1. KHf2N3 (space group I4/mmm): r2SCAN volume 15.3 Å³ per atom
2. ZnAl4P2Se4 (space group C222): r2SCAN volume 22.8 Å³ per atom
3. Fe9Ni16Hg4Bi (space group P4/mmm): r2SCAN volume 14.0 Å³ per atom
4. Mg2Si3O8 (space group C2/m): r2SCAN volume 9.0 Å³ per atom
5. PaRu2In (space group Fm-3m): r²SCAN+rVV10 volume 18.2 Å³ per atom
6. Zn2GaSbN4 (space group P-3m1): r²SCAN+rVV10 volume 11.2 Å³ per atom
7. ZnTeO4 (space group P4/m): PBEsol volume 14.0 Å³ per atom
8. Bi2GeMoO8 (space group P2_1/m): r2SCAN volume 15.8 Å³ per atom
9. Li2BeGeSe4 (space group I-4): r²SCAN+rVV10 volume 21.3 Å³ per atom
10. Ca9In2O12 (space group Cmcm): r2SCAN volume 13.5 Å³ per atom
11. Tl4HfTiO10 (space group P2_1/m): HSE06 volume 13.2 Å³ per atom
12. LiBa2Y2Os6Si6 (space group I4/mmm): r2SCAN volume 21.1 Å³ per atom
13. β-NbO(PO4) (space group Pnma): r2SCAN volume 14.6 Å³ per atom; vs observed: volume 14.25 Å³/atom (diffraction)
14. YBiSc2(BO3)4 (space group P1): r2SCAN volume 11.5 Å³ per atom
15. CuBe2GaTe4 (space group I-42m): r²SCAN+rVV10 volume 24.6 Å³ per atom
16. KAlSi3CS6 (space group R3m): r²SCAN+rVV10 volume 18.6 Å³ per atom